r2SCAN+rVV10 run on ordered Sn0.5Ge0.5S0.25Se0.75 (space group Pm) finished: shortest distance from Sn to its first shell of neighbours = 2.603 Å, longest distance from Sn to its first shell of neighbours = 2.756 Å
PET-MAD-S 1.6 (machine-learned potential) run on ordered Si0.5Sn0.5 (space group Pmma), -1.6% (001) biaxial strain (remark: without LO-TO splitting) finished: highest zone-center phonon frequency = 446 cm-1
PBEsol run on CoMnP (space group Pnma) finished: lattice constant a = 5.773 Å, lattice constant b = 3.413 Å, lattice constant c = 6.596 Å, density = 7.402 g/cm³, mean distance to the nearest neighbour = 2.230 Å; vs measured: a = 5.947, b = 3.504, c = 6.726 Å (diffraction, on the paper's own axes)
PBE+D3(BJ) run on ordered W0.5Mo0.5Se2 (space group Pmma), +1% (100) biaxial strain finished: calculated band gap = 0.74 eV; vs measured: W0.5Mo0.5Se2 (monolayer, P63/mmc): optical gap = 1.57 eV (monolayer, 300 K, photoluminescence)
PBEsol run on IrCoRuSi6 (space group Imm2) finished: volume = 14.1 Å³/atom
HSE06 run on Al2AsBi (space group R3m) finished: calculated band gap = 0.39 eV
PBE run on face-centered cubic Ag finished: elastic constant C44 = 41.44 GPa; vs measured: C44 = 46 GPa (cubic, single crystal, 298 K)
SevenNet-l3i5 (machine-learned potential) run on SnSi5C6 (space group Cm), -0.75% uniaxial strain along [001] finished: volume = 11.3 Å³/atom